{"formula": "Co4PtPd2Ni3", "sg": "P4mm", "xc": "v2-sregTM", "magnetization M [μB per atom]": 1.01}
{"formula": "vanadium iron carbide (VFe2C)", "sg": "Pna2_1, No. 33", "case": "under uniaxial strain of -2.25% in the [100] direction", "xc": "GGA-PBEsol", "magnetization M [μB per atom]": 0.29}
{"formula": "intermetallic VMnFe4", "sg": "F-43m, No. 216", "xc": "BEEF-vdW", "remark": "doubtful", "magnetization M [μB per atom]": 1.73}
{"formula": "nickel oxide (Ni3O8)", "sg": "R-3, No. 148", "xc": "HLE17", "magnetization M [μB per atom]": 0.36}
{"formula": "NbMnCdZnO6", "sg": "P1, No. 1", "case": "antiferromagnetic order between adjacent (100) planes", "xc": "r²SCAN", "magnetization M [μB per atom]": 0.00}
{"formula": "intermetallic TiMn2Fe5", "sg": "I4/mmm, No. 139", "case": "biaxial ε_∥ = +3%, (001) plane", "xc": "r2SCAN+rVV10", "remark": "doubtful", "magnetization M [μB per atom]": 2.41}
{"formula": "strontium manganese oxide (SrMn3O4)", "sg": "Cmmm, No. 65", "xc": "r2SCAN-L", "magnetization M [μB per atom]": 1.38}
{"formula": "lutetium copper oxide (LuCu2O4)", "sg": "I4_1/a, No. 88", "case": "under uniaxial strain of -1% in the [001] direction", "xc": "GGA-PBEsol", "magnetization M [μB per atom]": 0.12}
{"formula": "RbFeO6I", "sg": "P312", "case": "at 5 GPa", "xc": "HSE", "magnetization M [μB per atom]": 0.22}
{"formula": "intermetallic MnPt2Al", "sg": "Cmmm, No. 65", "xc": "HSE", "remark": "not the ground state", "magnetization M [μB per atom]": 1.15}
{"formula": "intermetallic Mn5NiCo6", "sg": "Cmmm, No. 65", "xc": "GGA-PBEsol", "magnetization M [μB per atom]": 1.79}
{"formula": "GdYP2", "sg": "R-3m", "case": "-2.4% biaxial strain in the (0001) plane", "xc": "r²SCAN", "magnetization M [μB per atom]": 1.75}
{"formula": "MnTl2SiTe4", "sg": "I-42m, No. 121", "xc": "WC", "magnetization M [μB per atom]": 0.00}
{"formula": "strontium vanadium molybdenum oxide (SrV2MoO8)", "sg": "C2/m, No. 12", "case": "-2.25% equibiaxial strain in (010), other strain components zero", "xc": "HSE", "magnetization M [μB per atom]": 0.17}
{"formula": "TbMnSb2", "sg": "P4/nmm", "case": "+2.4% biaxial strain in the (001) plane, other dimensions held", "xc": "GGA-PBEsol", "magnetization M [μB per atom]": 1.44}
{"formula": "yttrium nickel oxide (Y2NiO4)", "sg": "I4/mmm, No. 139", "xc": "HISS", "magnetization M [μB per atom]": 0.00}
{"formula": "intermetallic MnCuPt6", "sg": "I4/mmm, No. 139", "xc": "GGA-PBEsol", "magnetization M [μB per atom]": 0.00}
{"formula": "intermetallic Sc3HfCo4", "sg": "Pmmm, No. 47", "case": "biaxial ε_∥ = +0.75%, (001) plane", "xc": "GGA-PBEsol", "magnetization M [μB per atom]": 0.16}
{"formula": "VLuPO", "sg": "Pmma, No. 51", "case": "biaxial ε_∥ = +2%, (100) plane", "xc": "GGA-PBEsol", "magnetization M [μB per atom]": 0.00}
{"formula": "intermetallic Fe7Ni", "sg": "Pmmm, No. 47", "case": "biaxial ε_∥ = -2.25%, (001) plane", "xc": "r2SCAN+rVV10", "magnetization M [μB per atom]": 2.45}
{"formula": "molybdenum manganese gallium selenide (Mo4MnGaSe8)", "sg": "F-43m, No. 216", "case": "-3% equibiaxial strain in (111), other strain components zero", "xc": "r²SCAN", "magnetization M [μB per atom]": 0.29}
{"formula": "Zr2FeGaC", "sg": "P4/mmm", "xc": "r²SCAN", "remark": "not the ground state", "magnetization M [μB per atom]": 0.49}
{"formula": "gold copper iron oxide (AuCuFe2O4)", "sg": "P-6m2, No. 187", "case": "constrained to the AgCuFe2O4 lattice", "xc": "GGA-PBEsol", "magnetization M [μB per atom]": 0.26}
{"formula": "La2GdO4Cl", "sg": "P4/mmm, No. 123", "xc": "GGA-PBEsol", "magnetization M [μB per atom]": 0.88}
{"formula": "intermetallic Y2CoIr2Au", "sg": "C2/m, No. 12", "xc": "HISS", "magnetization M [μB per atom]": 0.35}
{"formula": "CrTe2", "sg": "C2/m", "case": "spins up-up-down", "xc": "HSE", "magnetization M [μB per atom]": 0.28, "measured": "CrTe2 (P-3m1): saturation moment per atom 0.5667 μB"}
{"formula": "TiFe4Ir", "sg": "F-43m", "case": "spins parallel", "xc": "LDA", "magnetization M [μB per atom]": 1.06}
{"formula": "MnIr2Al3", "sg": "P4/mmm", "case": "-3.6% biaxial strain in the (110) plane, other dimensions held", "xc": "r²SCAN", "magnetization M [μB per atom]": 0.38}
{"formula": "intermetallic MnCo2Ga3", "sg": "P4/mmm, No. 123", "case": "at 8 gigapascals", "xc": "rSCAN", "magnetization M [μB per atom]": 0.40}
{"formula": "samarium silver germanide (SmAg2Ge2)", "sg": "I4/mmm, No. 139", "case": "biaxial ε_∥ = -2%, (001) plane", "xc": "GGA-PBEsol", "magnetization M [μB per atom]": 1.13}
{"formula": "Re3S3SeTe2", "sg": "Cm", "xc": "rev-vdW-DF2", "magnetization M [μB per atom]": 0.11}
{"formula": "V3PO7", "sg": "R3m, No. 160", "case": "↑↑↓ spin order", "xc": "r²SCAN", "magnetization M [μB per atom]": 0.18}